First-principles data

Within HSE06@PBE, Mg$_4$CdZnO$_6$ (space group P$\bar{3}$m1, no. 164) is found to have a computed minimum direct band gap of 3.943 eV. Within r2SCAN, calcium metaniobate (space group P4$_2$/mnm, no. 136) (-2.4% biaxial strain in the (001) plane) is found to have a computed minimum direct band gap of 2.677 eV. Within PBE+D3(BJ), ordered W$_{0.5}$Mo$_{0.5}$Se$_2$ (space group P$\bar{3}$m1, no. 164) (+1.5% biaxial strain in the (0001) plane) is found to have a computed minimum direct band gap of 1.169 eV. As measured, unstrained W0.5Mo0.5Se2 (alloy, P63/mmc) has a smallest direct gap of 1.56 eV (optical absorption at room temperature). Within HSE06@PBE, In$_3$Ga$_4$AlSe$_8$ (space group P3m1, no. 156) (-1% uniaxial strain along [1-100]) is found to have a computed minimum direct band gap of 1.381 eV. ordered Mg$_{0.5}$Zn$_{0.5}$F$_2$ (space group P$\bar{4}$2$_1$m, no. 113) (-1% biaxial strain in the (001) plane) was studied in PBE, where its computed minimum direct band gap equals 5.016 eV. Within PBEsol, rutile titanium dioxide (space group P4$_2$/mnm, no. 136) (+1.5% biaxial strain in the (100) plane, other dimensions held) is found to have a computed minimum direct band gap of 1.768 eV. When unstrained TiO2 (rutile, P42/mnm) is measured, the smallest direct gap is 3.2 eV. Within PBE, α-ferric oxide (space group R$\bar{3}$c, no. 167) (+1.5% biaxial strain in the (0001) plane) (remark: doubtful: the run may have ended in a false, metastable or unconverged electronic or spin state) is found to have a computed minimum direct band gap of 0.488 eV. In experiments on unstrained Fe2O3 (corundum, R-3c), the smallest direct gap is 2.58 eV (photoelectrochemical spectral response). Within HSE06@PBE, WMoS$_3$Te (space group P3m1, no. 156) (-3% biaxial strain in the (0001) plane) is found to have a computed minimum direct band gap of 1.557 eV. W$_4$S$_3$Se$_4$Te (space group P3m1, no. 156) (at 0.5 GPa) was studied in HSE06@PBE, where its computed minimum direct band gap equals 1.176 eV. Within PBE0@PBE, YGa5N6 (space group P-3m1) is found to have a computed minimum direct band gap of 2.775 eV. Li4TiCO6 (space group C2) (-2% biaxial strain in the (001) plane) was studied in PBEsol, where its computed minimum direct band gap equals 4.388 eV. Within HSE06@PBE, h-tungsten trioxide (space group P6/mmm, no. 191) is found to have a computed minimum direct band gap of 2.968 eV. When WO3 (P21/c) is measured, the smallest direct gap is 3.5 eV (direct optical gap, photoelectrochemical). Within GW (G0W0 from PBE), lead carbonate (space group R3m, no. 160) is found to have a computed minimum direct band gap of 4.554 eV. In experiments on PbCO3 (Pnma), the band gap is 4.4 eV. Within HSE06@PBE, spinel magnesium gallate (at 3 GPa) is found to have a computed minimum direct band gap of 5.156 eV. 2H-WSe2 (space group P63/mmc) was studied in PBE0@PBE, where its computed minimum direct band gap equals 2.842 eV. Experimentally, it has a smallest direct gap of 1.69 eV (0 K, reflectance of the A exciton). Cd$_2$ZnTe$_3$ (space group Cm, no. 8) (+1% uniaxial strain along [001], other dimensions held) was studied in PBE, where its computed minimum direct band gap equals 0.553 eV. Within B3LYP, CdMgSSe (space group P3m1) (+1.5% biaxial strain in the (11-20) plane, other dimensions held) is found to have a computed minimum direct band gap of 2.469 eV. Mg$_3$SeTe$_2$ (space group P3m1, no. 156) (+1% biaxial strain in the (0001) plane) was studied in r2SCAN+D4, where its computed minimum direct band gap equals 2.555 eV. Within HSE06@PBE, GaB$_3$N$_3$As (space group Cm, no. 8) (at 4 GPa) (remark: doubtful: the step to a band edge, which was taken from another method's bands, may not hold here) is found to have a computed minimum direct band gap of 1.221 eV. Al₂GaInO₆ (space group Pm, no. 6) was studied in PBE0@PBE, where its computed minimum direct band gap equals 4.416 eV. Within PBEsol, AlB2P2As (space group Imm2) (remark: doubtful: the gap is so narrow that the bands may be crossed or inverted) is found to have a computed minimum direct band gap of 0.202 eV. Within SCAN, In$_2$GaAl$_2$P$_5$ (space group Cm, no. 8) (on the lattice of In2GaAl2As5) is found to have a computed minimum direct band gap of 1.359 eV. Within LDA, ordered W$_{0.75}$Mo$_{0.25}$Te$_2$ (space group P$\bar{6}$m2, no. 187) is found to have a computed minimum direct band gap of 0.878 eV. Within HSE06@PBE, ordered Ge$_{0.75}$Si$_{0.25}$O$_2$ (space group Cmmm, no. 65) (+1.5% biaxial strain in the (001) plane, other dimensions held) is found to have a computed minimum direct band gap of 3.941 eV.